DFT results

Na2Bi2O2SSe [P4mm], +1.5% [001] uniaxial strain, lateral dimensions fixed / DD-RSH-CAM / theoretical min. direct gap 2.343 eV
ordered MgSe0.25Te0.75 [R3m] / LDA (remark: doubtful: it includes the strain energy of another functional's geometry) / ΔH_f -0.92 eV/atom
Al6As5Sb [C222] / r²SCAN / average volume per atom 23.9 Å³ per atom
VCu3 [Fm-3m] / GGA-PBEsol / average volume per atom 11.8 Å³ per atom
gallium(III) phosphide [Fm-3m], with the lattice vectors of InP / HSE12s / theoretical band-gap energy 0.00 eV [experiment: GaP (phase not stated): band gap = 2.26 eV (indirect, p-type)]
Cu3Ti [Fm-3m] / PET-OMat-S (machine-learned potential) / elastic stiffness constant C44 88.07 GPa / VRH Poisson's ratio 0.375
Co3PdN [Pm-3m] / GGA-PBEsol / ΔH_f -0.06 eV/atom
ordered Mg0.25Cd0.75O [Pmmm] / GGA-PBEsol / theoretical band-gap energy 0.00 eV
Rb2HfCl6 [P-3m1] / r²SCAN (remark: without LO-TO splitting) / ω_max(Γ) 333 1/cm
α-arsenic tritelluride [C2/m], +2% (001) biaxial strain / HSE06+D3 / theoretical min. direct gap 0.785 eV / energy difference ΔE with respect to the unstrained lattice 3.826 meV/atom / direction-averaged in-plane stress σ_ip (positive for tension) 1.049 GPa [experiment: unstrained As2Te3 (monoclinic, C2/m): band gap = 1.0 eV (0 K)]
SrCu3O4 [Cmmm], ε_[010] = -0.5%, uniaxial / PBEsol+U (remark: doubtful) / theoretical band-gap energy 0.88 eV
Zn4S2SeTe [P4mm] / AM05 / average volume per atom 19.8 Å³ per atom
ReB2-type ruthenium diboride, ε_[0001] = +2%, uniaxial / r²SCAN+SOC / DOS near E_F (about ±0.2 eV) 0.345 states/eV per atom / axial stress under uniaxial loading (tensile positive) 14.84 GPa
BaCu4As2 [Cmmm], +2.4% equibiaxial strain in (100), other strain components zero / HSE12s+SOC / DOS near E_F (about ±0.2 eV) 0.273 states/eV per atom / direction-averaged in-plane stress σ_ip (positive for tension) 2.957 GPa
TaZnGaAl [I-4m2] / r²SCAN (remark: without LO-TO splitting) / ω_max(Γ) 372 1/cm
ordered BeSn0.5Si0.5P2 [I-4] / r²SCAN / theoretical band-gap energy 1.17 eV
NaLiAg2HfS4 [P-42m], -2% biaxial strain in the (001) plane / r²SCAN / lowest q = 0 optical phonon frequency ν_opt (minus sign if imaginary) 34.45 1/cm / ε_∞ (isotropic average) 4.177 / directionally averaged long-wavelength refractive index 2.044 / extraordinary minus ordinary refractive index -0.170
W2S3Te [Pm] / r²SCAN+D3(BJ) / cell parameter a 5.605 Å / cell parameter along the b axis 3.257 Å / c 6.833 Å / ρ 8.164 g cm⁻³ / average nearest-neighbor distance 2.454 Å / conventional-cell β 105.4 °
Li9NS3 [Pm-3m] / AM05 / theoretical band-gap energy 2.41 eV
MoAs2 [P-6m2] / BEEF-vdW / average volume per atom 19.5 Å³ per atom [experiment: MoAs2 (C2): volume = 16.77 Å³/atom (diffraction)]
CrMn2Ni [Fm-3m] / r²SCAN (remark: doubtful) / bulk modulus K 133 GPa
NbMoV2C2 [P4mm] / GGA-PBEsol / average volume per atom 11.6 Å³ per atom
CaIn2PbI5Br [P1] / GGA-PBEsol / transverse sound velocity v_t of the polycrystalline aggregate 0.938 km/s / Debye temperature (elastic) 91.23 K
gallium(III) arsenide [P63/mmc] / HSE / average volume per atom 19.0 Å³ per atom [experiment: GaAs (F-43m): volume = 22.59 Å³/atom (diffraction)]